Task: estimate the PBE result for Nb2O5 (space group P2/m).
Answer: V/N 14.1 A^3/atom
As measured, Nb2O5 (C2/c) has a volume of 11.91 Å³/atom (diffraction).

Q: What does PBEsol give for hexagonal ZrWC₂ (space group P-6m2, No. 187) (biaxial ε∥ = +2%, (0001) plane)?
A: The V/N is 11.9 A^3/atom.

Task: estimate the r2SCAN result for rhombohedral MgZn₄S₅ (space group R3m, No. 160) (biaxial ε∥ = +1.5%, (0001) plane).
Answer: V/N 20.6 A^3/atom

Q: What does PET-OMat-S (machine-learned potential) give for TaSiC2 (space group P3m1) (-1% biaxial strain in the (0001) plane)?
A: The V/N is 12.2 A^3/atom.